Simulation summary

WC run on NiPdSn8 [C222] (remark: doubtful: the k-mesh, or the interpolation on it, may be too coarse) finished: electronic density of states near the Fermi level (within about 0.2 eV) = 0.342 states/eV per atom
WC run on Mg2CdZn3Se6 [P3m1], +0.5% isotropic strain within the (11-20) plane finished: average volume per atom = 25.2 Å³/atom
SevenNet-0 (machine-learned potential) run on AgCoO4 [Amm2] (remark: doubtful: it relaxed to a cell whose proportions differ from the given one's by over 8%) finished: average volume per atom = 11.4 Å³/atom
SevenNet-l3i5 (machine-learned potential) run on Hf4AlN3 [P63/mmc] finished: elastic tensor component C44 = 74.58 GPa
SevenNet-l3i5 (machine-learned potential) run on CdMnO2 [R-3m], -2.4% isotropic strain within the (0001) plane finished: average volume per atom = 12.2 Å³/atom
DFT-PBEsol run on Pb6MgSe7 [R-3m] finished: calculated density = 7.924 g/cm^3, average nearest-neighbor distance = 2.991 Å, cell length a = 4.248 Å, cell length c = 73.22 Å, Mg-site bond length averaged over the 6 nearest neighbours = 2.827 Å
PBE+D3(BJ) run on PrBiSe2Cl2 [P4mm] finished: average volume per atom = 24.3 Å³/atom
DFT (LDA) run on orthorhombic PtGe finished: average volume per atom = 15.8 Å³/atom [observed: volume = 16.14 Å³/atom (diffraction)]
DFT-PBE run on VMnNiSi [F-43m], at 16 GPa finished: electronic density of states near the Fermi level (within about 0.2 eV) = 0.954 states/eV per atom, average v_F = 1.766 10⁵ m/s, spin polarization ratio near the Fermi energy = 13.49 %, maximum local spin moment = 0.550 μB
MACE-MPA-0+D3(BJ) (machine-learned potential) run on trigonal Se, +3% isotropic strain within the (0001) plane (remark: without LO-TO splitting) finished: top zone-centre optical mode = 215 cm^-1 [observed: unstrained Se (trigonal, P3121): highest zone-centre phonon = 29.5 meV (A1 mode, Raman)]
PBE0+D4 run on CsCu2Br3 [Cmcm], (001) in-plane biaxial strain of -3.6%, no out-of-plane cell relaxation finished: calculated E_gap = 4.13 eV [observed: unstrained CsCu2Br3 (Cmcm): optical gap = 3.89 eV (powder, photoluminescence excitation peak at room temperature)]
DFT-PBE run on ScLuTa2O8 [P2], -1.5% axial strain in the [001] direction finished: average electron effective mass = 1.82 m_0